Calculated properties

Compound  Space group  System  Functional  Remark  Result  experiment
PtTi2O6  P42/mnm  -  r2SCAN meta-GGA  -  V/N 11 Å3/atom  -
(10-2) Al<sub>5</sub>LiSb<sub>4</sub>Te<sub>2</sub> surface  C2  -  r2SCAN+rVV10  -  surface energy γ 0.7 J/m^2  -
RhS<sub>6</sub>Sc<sub>3</sub>  F222  -  r2SCAN+rVV10  -  K<sub>0</sub> 66 GPa  -
BEuO<sub>3</sub>  R-3c  -  r2SCAN meta-GGA  -  V/N 13 Å3/atom  BEuO3 (P-1): volume = 11.64 Å³/atom (diffraction)
C<sub>2</sub>SiTh  I-42d  -  r2SCAN meta-GGA  -  ρ 8.42 g/cm³; E<sub>compound</sub> − E<sub>competing</sub> phases 292 meV/atom; cohesive energy (E<sub>coh</sub>) 6.58 eV per atom  -
CoGeO<sub>5</sub>Rh  P2<sub>1</sub>/c  no spin  r2SCAN meta-GGA  -  ρ 6.92 g/cm³; cohesive energy (E<sub>coh</sub>) 4.80 eV per atom  -
GaHoO<sub>3</sub>  Pnma  -  r2SCAN meta-GGA  4f moments left out  magnetic moment per atom 0.0 μ_B/atom  -
AlFeNb  Imma  -  r2SCAN meta-GGA  -  K<sub>0</sub> 162 GPa  -
MgZr2Ta3C6  C2/m  -  r2SCAN meta-GGA  -  E<sub>form</sub> -0.7 eV per atom  -
Zn3N2  Ia-3  interstitial H  the study of a defect (r2SCAN, against HSE06's band edges)  -  formation energy of the defect with the Fermi level at mid-gap, under growth conditions that favour it -0.14 eV  -
(101) Br<sub>2</sub>ClCsHg surface  P4/mmm  -  r2SCAN meta-GGA  on (101), O next to Hg, H to Cl  energy barrier for H<sub>2</sub>O dissociation from the molecularly adsorbed state (r²SCAN) 1.11 eV; dissociative adsorption barrier of gas-phase H<sub>2</sub>O (r2SCAN) 0.67 eV; E<sub>ads</sub>(dissociated H<sub>2</sub>O, adjacent fragments, r2SCAN) 0.64 eV; energy of the H<sub>2</sub>O dissociation transition state with the r2SCAN functional 0.67 eV  -
CaGeN<sub>2</sub>  Pca2<sub>1</sub>  -  HSE06 hybrid DFT  -  calculated band-gap energy 3.9 eV  -